Q: What does HSE06 give for tetragonal B<sub>2</sub>AsN (space group P-4m2) (+1% biaxial strain parallel to (001))?
A: The calculated band gap is 0.68 eV.

Q: What does PET-OMat-S (machine-learned potential) give for NbAg3Au (space group Cm)?
A: The shear modulus (Hill average) is 30.58 GPa, the Young's modulus (Hill average) is 84.55 GPa, the highest zone-centre vibration of the computed cell is 170.6 cm⁻¹, the energy of mixing from NbAu4 and NbAg4 in the I4/m structure is -32.49 meV/atom, the Poisson's ratio (Hill average) is 0.382 and the longitudinal speed of sound in a polycrystal is 3.740 km/s.

Q: What does HSEsol+SOC give for tetragonal LaY<sub>4</sub>Cd (space group P4/mmm)?
A: The density of states within about 0.2 eV of the Fermi level is 1.103 states/eV per atom.

Task: estimate the HSE06 result for orthorhombic YTaN<sub>2</sub>O (space group Ima2).
Answer: calculated band gap 1.96 eV
Measurements on YTaN2O (alloy, Pnma) find a band gap of 2.1 eV (diffuse reflectance).

Q: What does vdW-DF2 give for As2S2Te (space group R3m)?
A: The volume is 26.1 Å³/atom.

Q: What does DD-RSH-CAM give for monoclinic KLiSnS<sub>2</sub> (space group C2/m) (at a pressure of 1 GPa)?
A: The calculated band gap is 3.06 eV.

Task: estimate the DD-RSH-CAM result for monoclinic Cs<sub>2</sub>PbBr<sub>4</sub> (space group C2/m) (+2% biaxial strain parallel to (010)).
Answer: calculated smallest direct gap 5.287 eV

Task: estimate the PBEsol result for Mg3AuAg2 (space group P4/mmm).
Answer: phonon-limited resistivity at 300 K 5.1 μΩ cm

Task: estimate the GW (G0W0 from r2SCAN) result for tetragonal NaLiAg<sub>2</sub>HfS<sub>4</sub> (space group P-42m) (+1% biaxial strain parallel to (001)).
Answer: calculated smallest direct gap 3.807 eV

Q: What does HSE06 give for rhombohedral BaSrBiAsO<sub>6</sub> (space group R3)?
A: The calculated smallest direct gap is 3.890 eV.

Task: estimate the rVV10 result for trigonal Zr<sub>4</sub>CSb<sub>2</sub>P (space group P-3m1).
Answer: formation energy -0.84 eV/atom

Q: What does HSE06 give for T′-La2CuO4 (space group I4/mmm) (+2% biaxial strain in the (110) plane)?
A: The density of states within about 0.2 eV of the Fermi level is 0.085 states/eV per atom, the energy relative to the unstrained cell is 10.20 meV/atom and the mean in-plane stress, positive in tension is 5.529 GPa.

Q: What does r2SCAN give for orthorhombic Ag<sub>4</sub>Cu (space group Immm)?
A: The density of states within about 0.2 eV of the Fermi level is 0.247 states/eV per atom.

Task: estimate the BLYP result for orthorhombic CsO (space group Immm).
Answer: calculated band gap 1.82 eV

Task: estimate the PET-OMat-S (machine-learned potential) result for Sc3GaN4 (space group Pmmm) (+0.8% biaxial strain in the (010) plane).
Answer: volume 11.3 Å³/atom

Q: What does MS2 give for trigonal Ag<sub>2</sub>TiF<sub>6</sub> (space group P-31m)?
A: The formation energy is -2.31 eV/atom.